{"compound": "In2RhY", "space_group": "Cmcm, no. 63", "method": "r2SCAN meta-GGA", "volume [Å³ per atom]": 21.7}
{"compound": "FeKSb", "space_group": "P4/nmm, no. 129", "method": "r2SCAN+rVV10", "volume [Å³ per atom]": 26.9}
{"compound": "strontium azide", "space_group": "I41/amd, no. 141", "method": "r2SCAN meta-GGA", "volume [Å³ per atom]": 15.6}
{"compound": "Mn2Fe2SiP", "space_group": "P-6", "method": "r2SCAN meta-GGA", "volume [Å³ per atom]": 11.7}
{"compound": "Ga4Ir2Mg", "space_group": "P4/mmm, no. 123", "method": "r2SCAN meta-GGA", "volume [Å³ per atom]": 15.7}
{"compound": "potassium perchlorate", "space_group": "Fmm2, no. 42", "measured": "KClO4 (Pnma): volume = 14.80 Å³/atom (120 K, diffraction)", "method": "DFT (PBE)", "volume [Å³ per atom]": 18.6}
{"compound": "MgO6PbTi2", "space_group": "R-3, no. 148", "method": "r2SCAN+rVV10", "volume [Å³ per atom]": 12.8}
{"compound": "IIn4Ir", "space_group": "P4/nbm, no. 125", "method": "r2SCAN meta-GGA", "volume [Å³ per atom]": 29.7}